Calculated properties

formula	symmetry	case	functional	remark	result	lab value
Mg2Hg2SeTe3	Pm	-	LAK	-	calculated electronic band gap 0.98 eV	-
In5Sn	R32	(10-10) surface, 9.9 Å thick film	DFT (PBEsol)	doubtful	density of states within about 0.2 eV of the Fermi energy 0.406 states/eV per atom	-
K2RuBr6	C2/m	neutral Br monovacancy (2-fold site), supercell size: 36 atoms	LC-ωPBE	doubtful	calculated widest band gap in the vicinity of the Fermi level 5.446 eV; calculated electronic gap between occupied and empty levels 5.446 eV	-
orthorhombic LaTaO4	-	-	HSE06 hybrid DFT	-	a 3.940 angstrom; lattice constant b 14.80 angstrom; cell length c 5.637 angstrom; ρ 7.758 g/cc; mean nearest-neighbour distance 2.019 angstrom; shortest interatomic distance 1.897 angstrom	a = 3.946, b = 14.706, c = 5.664 Å (diffraction, on the paper's own axes)
MgAsSe3	R-3	-	HSE06+D3	-	volume per atom 25.2 A^3/atom	-
Sr2SnO4	Pbam	neutral Sr self-interstitial, supercell size: 28 atoms	evGW@r2SCAN	-	calculated electronic gap between occupied and empty levels 1.634 eV	-
Sc4Ru3In	P4/mmm	neutral In monovacancy, 32-atom simulation cell, with respect to the elemental phases	HSE06 hybrid DFT	doubtful: it includes the strain energy of another functional's geometry	defect formation enthalpy ΔHf 1.62 eV	-
ZrTi2Te6	P-31m	In substituting for Ti, 1 in 6	r2SCAN-L	-	density of states within about 0.4 eV of the Fermi energy 0.434 states/eV per atom	-
CoPd2Al3	P4/mmm	substitutional Au impurity at the Co site, on 1 of 4 sublattice sites	r2SCAN meta-GGA	-	substitution energy E_sub 0.51 eV	-
Au2Cu3In	P-62m	(10-10) surface, 17.0 Å thick film	DFT (PBEsol)	doubtful: the cells may differ in a second way, such as a distortion that only some of them made, so their differences needn't come from the stated change	E_surf 1.06 J/m²	-
HfV2MoO6	R3	-	r2SCAN meta-GGA	-	largest single-site spin moment (m_max) 2.004 μB	-
Zr4GaAl	P4/mcc	neutral Zr antisite on the Al site, supercell size: 24 atoms	r2SCAN meta-GGA	-	density of states within about 0.4 eV of the Fermi energy 0.905 states/eV per atom	-
Pt2CuAl6	Immm	-	r2SCAN meta-GGA	-	a 4.140 angstrom; lattice constant b 5.850 angstrom; cell length c 12.43 angstrom	-
Ge4C	P-1	substitutional In impurity at the Ge site (site 4 of 4), on 1 of 24 sublattice sites	r2SCAN meta-GGA	-	a 3.640 angstrom; lattice constant b 5.365 angstrom; cell length c 9.859 angstrom; mean distance between the dopant and its 4 nearest neighbours 2.528 angstrom; atomic volume change ΔΩ/Ω0 1.286 %	-
Cs2LaAgI6	P-3m1	(10-10) surface, 14.5 Å thick film	DFT (PBEsol)	-	electron affinity 2.60 eV	-
V2ReMoS8	Pmm2	neutral S monovacancy (next to 2 Mo and 1 V), supercell size: 24 atoms	TM	-	density of states within about 0.4 eV of the Fermi energy 0.292 states/eV per atom; spin polarization near the Fermi level -6.47 %; total magnetization of the cell 0.876 μB; largest single-site spin moment (m_max) 0.469 μB	-
Ta3W4Mo	P4/mmm	Nb substituting for Ta (site 2 of 2), 1 in 12	r2SCAN meta-GGA	-	substitution energy E_sub 0.14 eV	-
SiSe2	P-4m2	2D sheet, 3-layer-thick film	LDA+SOC	-	electron affinity 4.10 eV	-
Pt3NiO8	-	neutral Pt monovacancy in a sheet, supercell size: 36 atoms	AM05	-	calculated electronic gap between occupied and empty levels 0.046 eV	-
In5N2PAs2	Imm2	(100) surface, 5.9 Å film	DFT-LDA	doubtful: it includes the strain energy of another functional's geometry	E_surf 0.80 J/m²	-
Sc4Al3N7	Cm	neutral Al monovacancy (site 1 of 3), supercell size: 42 atoms	vdW-DF-cx	-	largest single-site spin moment (m_max) 0.134 μB	-
HfTaSb2	P2_1	-	DFT (PBEsol)	-	polycrystalline P-wave velocity 4.362 km s⁻¹; isotropic aggregate VS 2.389 km s⁻¹; elastic-constant Debye temperature TD 290.3 K	-
Pt2Mg3	C2/m	-	r2SCAN+SOC	-	density of states within about 0.4 eV of the Fermi energy 0.369 states/eV per atom	-
Ta2NbCN2	Cm	W substituting for Ta (site 2 of 4), 1 in 12	DFT (PBEsol)	-	substitution energy E_sub 0.47 eV	-